DFT results

Cd2SnO4 [Pbam], Pb substituting for Cd, 1 in 8 by GW (G₀W₀@HSE06) => computed widest gap in the density of states around E_F 2.382 eV, computed E_LUMO − E_HOMO 2.382 eV
scheelite-type BaWO4 [I41/a], Ru substituting for W, 25% Ru by TASK (remark: doubtful) => computed widest gap in the density of states around E_F 2.183 eV
H4MgNa2O8S2 [P-1, no. 2], P_O defect (site 4 of 4), 1 in 16 by HSE06+D3(BJ) => computed widest gap in the density of states around E_F 2.739 eV, computed E_LUMO − E_HOMO 1.790 eV, total magnetization of the cell 1 μ_B, highest spin magnetic moment among all atomic sites 0.356 μ_B
Ga4Al2PAs5 [R3], Sb substituting for P, 1 in 4 by r²SCAN => computed widest gap in the density of states around E_F 1.235 eV, computed E_LUMO − E_HOMO 1.235 eV
diamond cubic Si [Fd-3m, no. 227] by HSE06 => computed widest gap in the density of states around E_F 1.258 eV, computed E_LUMO − E_HOMO 1.258 eV; vs observed: band gap = 1.14 eV (undoped)
CdZn5SeTe5 [Cm], neutral Se interstitial, 36-atom cell by PBEsol => computed widest gap in the density of states around E_F 1.074 eV, computed E_LUMO − E_HOMO 1.074 eV
ClH2La, V_Cl[0] defect in a sheet, 72-atom cell by r2SCAN+D3(BJ) => computed widest gap in the density of states around E_F 1.804 eV, computed E_LUMO − E_HOMO 0.695 eV
ordered Sc0.5In0.5N [Pmmm, no. 47] by HSEsol => computed widest gap in the density of states around E_F 2.217 eV, computed E_LUMO − E_HOMO 2.217 eV
O2Si [Cc, no. 9] by revPBE0 => computed widest gap in the density of states around E_F 8.385 eV, computed E_LUMO − E_HOMO 8.385 eV; vs observed: O2Si (phase not stated): band gap = 9.0 eV (300 K)
ordered SrZr0.5Ti0.5O3 [C2/m, no. 12], Rb_Sr defect, 1 in 6 by r²SCAN => computed widest gap in the density of states around E_F 3.087 eV, computed E_LUMO − E_HOMO 0.000 eV
2H-CrS2 [P6_3/mmc, no. 194] by HSE06 => computed widest gap in the density of states around E_F 0.998 eV, computed E_LUMO − E_HOMO 0.998 eV
Cd3Se7Zn4 [R3, no. 146], In_Cd defect, 1 in 6 by HSE06 => computed widest gap in the density of states around E_F 1.590 eV, computed E_LUMO − E_HOMO 0.000 eV
LiBr [P42/mnm], S substituting for Br, 1 in 16 by HSE06 => computed widest gap in the density of states around E_F 3.540 eV, computed E_LUMO − E_HOMO 2.257 eV, total magnetization of the cell 1 μ_B, highest spin magnetic moment among all atomic sites 0.516 μ_B; vs observed: undoped LiBr (NaCl structure, Fm-3m): band gap = 7.95 eV
MnGeCl4 [C2/m], neutral Cu interstitial, 36-atom cell by DD-r2SCANH => computed widest gap in the density of states around E_F 3.264 eV, computed E_LUMO − E_HOMO 0.820 eV, total magnetization of the cell 29 μ_B, highest spin magnetic moment among all atomic sites 4.622 μ_B
NaIrS2 [P-3m1], neutral Na vacancy, 36-atom cell by HSE06 => computed widest gap in the density of states around E_F 2.184 eV, computed E_LUMO − E_HOMO 0.000 eV
Bi2CaS4, V_Bi[0] defect in a sheet, 28-atom cell by HSE06 => computed widest gap in the density of states around E_F 1.361 eV, computed E_LUMO − E_HOMO 1.361 eV, total magnetization of the cell 1 μ_B, highest spin magnetic moment among all atomic sites 0.314 μ_B
ordered Ga1.5Al1.5NP2 [Pm, no. 6], Ga_Al[0] defect (site 2 of 3), 24-atom cell by HSE06 => computed widest gap in the density of states around E_F 0.996 eV, computed E_LUMO − E_HOMO 0.996 eV
In4Se3S, sheet by HSE06 => computed widest gap in the density of states around E_F 2.381 eV, computed E_LUMO − E_HOMO 2.381 eV
clinohedrite (CaH2O5SiZn) by r²SCAN => computed widest gap in the density of states around E_F 4.346 eV, computed E_LUMO − E_HOMO 4.346 eV
YSc3In2N6 [C2], neutral N vacancy (site 3 of 3), 36-atom cell by HSE06 => computed widest gap in the density of states around E_F 1.622 eV, computed E_LUMO − E_HOMO 0.000 eV
BaF6GaNa [P312, no. 149] by HSEsol => computed widest gap in the density of states around E_F 8.366 eV, computed E_LUMO − E_HOMO 8.366 eV
AlCaF6In [P312, no. 149], Cu_Ca defect, 1 in 6 by HSEsol (remark: doubtful) => computed widest gap in the density of states around E_F 2.900 eV
CsScCdBr6 [P312] by LDA => computed widest gap in the density of states around E_F 2.753 eV, computed E_LUMO − E_HOMO 2.753 eV
BF5Zn [C2/c, no. 15], Au_Zn defect, 1 in 4 by HSE06 => computed widest gap in the density of states around E_F 3.129 eV, computed E_LUMO − E_HOMO 2.901 eV, total magnetization of the cell 1 μ_B, highest spin magnetic moment among all atomic sites 0.607 μ_B
KSb2Se4 [P-1, no. 2], Br_Se defect (site 1 of 4), 1 in 16 by LDA => computed widest gap in the density of states around E_F 0.365 eV, computed E_LUMO − E_HOMO 0.000 eV
ordered K0.5Na0.5MgP [P4mm, no. 99], Na_Mg[0] defect, 24-atom cell by LDA (remark: doubtful: the moment doesn't fit the electron count, so bands are partly filled on this k-mesh) => computed widest gap in the density of states around E_F 1.223 eV, computed E_LUMO − E_HOMO 0.000 eV
Ga4Al4P7As [R3m], neutral Ga vacancy (site 1 of 4), 48-atom cell by HSE06 => computed widest gap in the density of states around E_F 0.842 eV, computed E_LUMO − E_HOMO 0.000 eV
Cs3ZnH5 [I4/mcm], Au substituting for Zn, 1 in 4 by B3LYP => computed widest gap in the density of states around E_F 3.102 eV, computed E_LUMO − E_HOMO 0.000 eV, total magnetization of the cell 1 μ_B, highest spin magnetic moment among all atomic sites 0.292 μ_B
tetragonal O2Zr, Mn_Zr defect, 1 in 8 by DD-RSH-CAM => computed widest gap in the density of states around E_F 4.060 eV, computed E_LUMO − E_HOMO 4.060 eV, total magnetization of the cell 3 μ_B, highest spin magnetic moment among all atomic sites 3.415 μ_B; vs observed: undoped O2Zr (tetragonal, P42/nmc): band gap = 5.8 eV
ordered Sb2Se0.5Te2.5 [R3m, no. 160], Ge_Sb defect (site 2 of 4), 1 in 16 by HSE06+D3(BJ) => computed widest gap in the density of states around E_F 0.476 eV, computed E_LUMO − E_HOMO 0.000 eV
β-InSe [P63/mmc] by r2SCANh => computed widest gap in the density of states around E_F 1.377 eV, computed E_LUMO − E_HOMO 1.377 eV; vs observed: band gap = 1.28 eV
Bi2BrO8Si3 [P1, no. 1], far pair by BEEF-vdW => computed widest gap in the density of states around E_F 1.968 eV, computed E_LUMO − E_HOMO 1.968 eV